According to r2SCAN+D4, GaSe2 (P-1) has a bulk modulus K of 22 GPa.
At the r²SCAN level, NbV2S (I-42m, No. 121) shows a bulk modulus K of 207 GPa.
At the r2SCAN+rVV10 level, orthorhombic AgInS2 shows a bulk modulus K of 61 GPa. When AgInS2 (chalcopyrite, I-42d) is measured, the bulk modulus is 54.1 GPa.
At the r²SCAN level, Ba6Rh2Ag (P-31m, No. 162) shows a bulk modulus K of 17 GPa.
According to r²SCAN, Sc3SnN (Pm-3m, No. 221) has a bulk modulus K of 116 GPa.
At the r²SCAN level, ZrNbHgC (P-3m1, No. 164) shows a bulk modulus K of 141 GPa.
At the PBEsol level, YNi4P2 (P42/mnm, No. 136) shows a bulk modulus K of 190 GPa.
According to r²SCAN, CsNb4O6 (P4/mmm) has a bulk modulus K of 197 GPa.
At the r2SCAN+rVV10 level, NbNi2Al5 (I4/mmm, No. 139) shows a bulk modulus K of 151 GPa.
At the r²SCAN level, Cr2GaC (P63/mmc, No. 194) shows a bulk modulus K of 145 GPa. Experiment gives it a bulk modulus of 188 GPa (powder, synchrotron XRD in a diamond anvil cell to 50 GPa).
According to r²SCAN, antiperovskite Y3SnC has a bulk modulus K of 87 GPa.
According to r²SCAN, Rb3MnH5 (I4/mcm, No. 140) has a bulk modulus K of 15 GPa.
According to r2SCAN+U, GaNbI8 (C2/m) has a bulk modulus K of 6 GPa.
At the r²SCAN level, hexagonal Co3N shows a bulk modulus K of 203 GPa.
At the r²SCAN level, ScMg2Zn (I4/mmm, No. 139) shows a bulk modulus K of 55 GPa.
At the r2SCAN+rVV10 level, HgIn4Te2Se (P2/m) shows a bulk modulus K of 46 GPa.
At the r²SCAN level, La2NiN (Cmcm) shows a bulk modulus K of 82 GPa.
According to r²SCAN, Sm2MnRhO6 (P-1, No. 2) has a bulk modulus K of 196 GPa.
According to r²SCAN, YBiV2O8 (I-4m2, No. 119) has a bulk modulus K of 131 GPa.
According to r2SCAN+rVV10, TaV2 Laves phase (Fd-3m, No. 227) has a bulk modulus K of 212 GPa. In experiments on TaV2 (Fd-3m), the bulk modulus is 194 GPa (C15, 298 K).
According to PBEsol, Zr3Pd4Ge4 (Immm, No. 71) has a bulk modulus K of 166 GPa.
At the r2SCAN+U level, gamma-FeO(OH) (Cmc21, No. 36) shows a bulk modulus K of 94 GPa. When FeO(OH) (goethite, Pnma) is measured, the bulk modulus is 140.3 GPa (298 K, fitted with K' = 4.6, diamond anvil cell XRD).
At the r2SCAN+U level, CuAs2O6 (C2/m, No. 12) shows a bulk modulus K of 163 GPa.
According to r²SCAN, Gd2Fe17C3 (R-3m, No. 166) has a bulk modulus K of 151 GPa.
According to r²SCAN, TiW4 (R-3m, No. 166) has a bulk modulus K of 271 GPa.
At the r2SCAN+U level, LaCrO4 (P21/c, No. 14) shows a bulk modulus K of 106 GPa.
According to r2SCAN+rVV10, Cu3NbTe2Se2 (Cmm2) has a bulk modulus K of 40 GPa.
According to r2SCAN+rVV10, Ba2Cu6P3 (P-6m2, No. 187) has a bulk modulus K of 87 GPa.
According to r2SCAN+rVV10, BaSbSe2F (P-1) has a bulk modulus K of 27 GPa.
According to r²SCAN, TiMoB2 (Amm2, No. 38) has a bulk modulus K of 276 GPa.
At the r²SCAN level, Na2Er2B2TeO10 (P21/c) shows a bulk modulus K of 113 GPa.
According to r²SCAN, Sr3Ir(CN)3 (P63/m) has a bulk modulus K of 65 GPa.